Simulation summary

Formula	Symmetry	Functional	Cell volume per atom [Å3/atom]	experimental value
r-BN	R3m	DFT-LDA	8.5	BN (F-43m): volume 5.91 Å³/atom (diffraction)
rock-salt lead selenide	-	PET-OMat-S (machine-learned potential)	30.0	volume 28.45 Å³/atom (120 K, diffraction)
orthorhombic LaScO3	Pnma	MACE-MPA-0 (machine-learned potential)	13.5	volume 13.31 Å³/atom (diffraction)
lead tin selenide PbSnSe2	R-3m	MACE-MPA-0 (machine-learned potential)	29.0	-